Crystal & Symmetry & System & experiment & Theory & Calculated band gap [eV] \\
\hline
HfSSe & P3m1 & - & - & PBE0 & 2.0 \\
M'-YTaO4 & - & -2.25% biaxial strain in the (001) plane & YTaO4 (P2/c): optical gap 5.1 eV (at an unstated temperature, from absorption and luminescence, on a powder) & PW91 & 4.1 \\
Sc4AlN5 & Immm & +1.5% biaxial strain in the (001) plane & - & HSE03 & 1.1 \\
rhombohedral BiFeO3 & R3c & - & - & DFT (r2SCAN) & 1.9 \\
CrB-type CuZr & - & +3% biaxial strain in the (100) plane, other dimensions held & - & rev-vdW-DF2 & 0.0 \\
Hg3Zn3SeTe5 & P3m1 & +1% biaxial strain in the (0001) plane & - & MS2 & 0.0 \\
Ag2CoSn & P4/nmm & +1.2% shear strain between [001] and [110] & - & DFT (PBEsol) & 0.0 \\
TaVAsP & Imm2 & - & - & DFT (PBE) & 0.0 \\
Zr2Al & I4/mcm & +0.5% biaxial strain in the (001) plane & unstrained Zr2Al (phase not stated): band gap 0 eV (metallic, no gap) & WC & 0.0 \\
B4 MgO & - & - & MgO (rock salt, Fm-3m): band gap 7.7 eV & revPBE & 3.6 \\
NaLaTi2O6 & I-42m & - & - & DFT (PBE) & 2.1 \\
WGeSi2O8 & C2/m & +1% uniaxial strain along [010] & - & LAK & 0.3 \\